Co2 F1 N1 in P-4m2 by GGA-PBEsol → computed electronic band gap 0.0 eV
NaCr2O4 in Pnma by PBE+U → magnetic moment 0.7 μB/atom
S3 Te1 W2 in P3m1, +0.5% uniaxial deformation along [1-100] by rev-vdW-DF2 → avg. transverse strain εT -0.090 %
Mg2 Pt1 in Fm-3m by revPBE → frequency of the lowest Γ-point optical mode (negative values denote imaginary frequencies) 187.4 cm^-1
C1 V1 W1 in Pmn21, +1.6% uniaxial deformation along [100] by MACE-MPA-0 (machine-learned potential) → elastic strain energy 3.013 meV atom⁻¹, longitudinal stress in uniaxial tension (+) or compression (−) 5.234 GPa
Ga1 In1 Sb2 in Ima2 by WC → volume 32 Å3/atom
Al1 N2 Sc1 in I41/amd, +0.8% (001) biaxial strain by GLLB-SC → computed lowest direct bandgap 2.713 eV
Ga1 Lu1 O3 in P63/mmc by PBE0@PBE → computed lowest direct bandgap 5.028 eV
Ga4 Mn3 Ni9 in P4/mmm, +0.8% (001) biaxial strain by PET-OMat-S (machine-learned potential) → elastic strain energy 0.465 meV atom⁻¹, half-trace of the in-plane stress tensor (compression negative) 0.717 GPa
K3Cu3As2 in R-3m, +3% biaxial strain in the (0001) plane, other dimensions held by GGA-PBEsol → computed electronic band gap 1.2 eV
Al1 C2 Cu1 O6 in R-3, -1.5% (0001) biaxial strain by WC → elastic strain energy 3.799 meV atom⁻¹, half-trace of the in-plane stress tensor (compression negative) -4.542 GPa
Fe1 La1 O6 Sr1 Ti1 in F-43m by GGA-PBEsol (remark: doubtful) → volume 11 Å3/atom
In3GaSb4 in P3m1, +4.5% biaxial strain in the (0001) plane by GGA-PBEsol → volume 35 Å3/atom
Na5 Rb1 S6 in Amm2, ε_biax = +3% in the (010) plane, all other strains zero by DFT-LDA → CBM effective mass 0.37 mₑ
wurtzite InN in P63mc, +3% biaxial strain in the (0001) plane, other dimensions held by GFN1-xTB (tight binding) → elastic strain energy 15.93 meV atom⁻¹, half-trace of the in-plane stress tensor (compression negative) 4.566 GPa
CoCuInAl in P4mm by r²SCAN → N(E) within ~0.2 eV of EF 0.277 states/eV per atom, mean Fermi velocity ⟨vF⟩ 7.167 10⁵ m/s, spin polarization near the Fermi level -13.55 %, largest local spin magnetic moment μ_spin 0.869 μ_B
IrMoO5 in Amm2, -2.4% biaxial strain in the (001) plane by GGA-PBEsol → N(E) within ~0.2 eV of EF 0.262 states/eV per atom, elastic strain energy 29.88 meV atom⁻¹, half-trace of the in-plane stress tensor (compression negative) -15.73 GPa
Na2Zn2O3 in P43212, +1% biaxial strain in the (100) plane by DFT-LDA → CBM effective mass 0.24 mₑ
cuprous selenide in Pn-3m by GGA-PBEsol → volume 23 Å3/atom; vs lab value: Cu2Se (F-43m): volume = 16.60 Å³/atom (diffraction)
Ga4 Ni1 in I4/mmm by GGA-PBEsol → theoretical density 6.731 g/cm3, mean nearest-neighbour distance 2.422 angstrom, cell parameter a 3.904 angstrom, lattice parameter c 10.93 angstrom, mean distance d_avg of the 8 nearest atoms from the Ni site 2.422 angstrom
Co1 Ni3 Si8 in C2/m, +1% uniaxial deformation along [010] by PET-OMat-S (machine-learned potential) → volume 13 Å3/atom
Al1 Ga1 N2 in R-3m by DFT-LDA → computed electronic band gap 2.2 eV
L10 CoPt, external pressure of 1.5 GPa by GGA-PBEsol → free-carrier plasma energy in the c direction 6.645 eV, ρ0λ averaged over transport directions 5.758 10⁻¹⁶ Ω m², resistivity–mean free path product in the basal plane 5.389 10⁻¹⁶ Ω m², c-axis resistivity–mean free path product 6.672 10⁻¹⁶ Ω m²
zirconium cobalt hydride in Cmcm by GGA-PBEsol → N(E) within ~0.2 eV of EF 0.445 states/eV per atom, spin polarization near the Fermi level 4.31 %, largest local spin magnetic moment μ_spin 0.423 μ_B
Ge3Si2C3 in Amm2 by PET-OMAD-S (machine-learned potential) → enthalpy of formation 0.6 eV per atom
Hf1 S1 Se1 in P3m1, -1.5% uniaxial deformation along [0001] by rev-vdW-DF2 → frequency of the lowest Γ-point optical mode (negative values denote imaginary frequencies) 101.5 cm^-1
Ag1 Cl2 Cu1 in P-4m2, external pressure of 1 GPa by PBE+D4 → volume 22 Å3/atom
Mg1 O3 Ru1 in R-3, in the MgFeO3 lattice by GGA-PBE → mean nearest-neighbour distance 1.938 angstrom, mean distance d_avg of the 6 nearest atoms from the Ru site 1.987 angstrom
Al1 In1 O4 Zn1 in Imma by r²SCAN → CBM effective mass 0.28 mₑ
Be1 Cd2 Se4 Zn1 in Pm, ε_biax = +1.5% in the (100) plane, all other strains zero by revPBE → computed lowest direct bandgap 1.050 eV
Ag1 C2 Zn1 Zr1 in I-4m2, external pressure of 1.5 GPa by GGA-PBE → frequency of the lowest Γ-point optical mode (negative values denote imaginary frequencies) 18.30 cm^-1
Ni2 Pt1 in Immm, under uniaxial strain of -3% in the [100] direction, other dimensions fixed by GGA-PBEsol → N(E) within ~0.2 eV of EF 1.477 states/eV per atom, mean Fermi velocity ⟨vF⟩ 2.776 10⁵ m/s, spin polarization near the Fermi level -66.13 %, largest local spin magnetic moment μ_spin 0.693 μ_B, elastic strain energy 15.85 meV atom⁻¹, longitudinal stress in uniaxial tension (+) or compression (−) -14.76 GPa